Calculated properties

LaPtAs (I4$_{1}$md), -1.5% biaxial strain parallel to (110) by OFR2 => average volume per atom 21.9 A^3/atom
PdAl$_{6}$Ge$_{2}$ (P$\bar{6}$2m) by OFR2 => average volume per atom 16.7 A^3/atom
MgZnCd$_{2}$TeSe$_{3}$ (Cm) by r2SCAN meta-GGA => average volume per atom 28.2 A^3/atom
cotunnite-type magnesium hydride by r2SCAN meta-GGA => average volume per atom 8.1 A^3/atom; vs observed: MgH2 (P42/mnm): volume = 10.27 Å³/atom (diffraction)